DFT results

1T-titanium diselenide in P-3m1, trigonal by DFT (LDA) (remark: doubtful: it includes the strain energy of another functional's geometry) → ΔE<sub>f</sub> -1.15 eV per atom
CdZn<sub>5</sub>S<sub>4</sub>Se<sub>2</sub> in Cm, monoclinic by MACE-MPA-0+D3(BJ) (machine-learned potential) → ΔE<sub>f</sub> -0.77 eV per atom
BiTaO4 in I41/amd by DFT-PBE (remark: doubtful: it includes the strain energy of another functional's geometry) → ΔE<sub>f</sub> -2.11 eV per atom
LiO<sub>4</sub>Cl in Cmcm, orthorhombic by SevenNet-0 (machine-learned potential) → ΔE<sub>f</sub> -0.58 eV per atom; vs measured: LiO4Cl (Pnma): formation enthalpy = -380.7 kJ/mol (298 K)
HfTi<sub>2</sub>N<sub>3</sub> in R32, rhombohedral by DFT-PBEsol → ΔE<sub>f</sub> -1.58 eV per atom
ordered Cd<sub>0.5</sub>Hg<sub>0.5</sub>S<sub>0.5</sub>Se<sub>0.5</sub> in R3m, rhombohedral by DFT-PBE → ΔE<sub>f</sub> -0.40 eV per atom
Fe2PtPd in I4/mmm by PET-OMat-S (machine-learned potential) → ΔE<sub>f</sub> -0.15 eV per atom
M-type yttrium tantalate by revTPSS (remark: doubtful: it includes the strain energy of another functional's geometry) → ΔE<sub>f</sub> -3.26 eV per atom; vs measured: formation enthalpy = -2067 kJ/mol (powder, 298 K, oxide melt solution calorimetry)
AlInO<sub>3</sub> in R3c, rhombohedral by SevenNet-l3i5 (machine-learned potential) → ΔE<sub>f</sub> -2.23 eV per atom
ZnGePAs in R3m by PET-OMat-S (machine-learned potential) → ΔE<sub>f</sub> -0.08 eV per atom
ordered TaMoSe<sub>2.5</sub>S<sub>1.5</sub>, 2D slab by DFT-PBEsol → ΔE<sub>f</sub> -0.86 eV per atom
ordered AuBr<sub>0.25</sub>Cl<sub>0.75</sub> in Imm2, orthorhombic by PBE+D3(BJ) → ΔE<sub>f</sub> -0.19 eV per atom
SnSi<sub>9</sub>Ge<sub>2</sub> in Fmm2, orthorhombic by PET-MAD-S 1.6 (machine-learned potential) → ΔE<sub>f</sub> 0.16 eV per atom
ordered InTe<sub>0.5</sub>S<sub>0.5</sub>, 2D slab by PET-OMat-S (machine-learned potential) → ΔE<sub>f</sub> -0.44 eV per atom
Al3PAs2 in Cm by SCAN (remark: doubtful: it includes the strain energy of another functional's geometry) → ΔE<sub>f</sub> -0.65 eV per atom
Th2S3-type titanium sesquioxide by DFT (LDA) (remark: doubtful: it includes the strain energy of another functional's geometry) → ΔE<sub>f</sub> -3.34 eV per atom; vs measured: Ti2O3 (β, R-3c): formation enthalpy = -3.1526 eV/atom (298 K)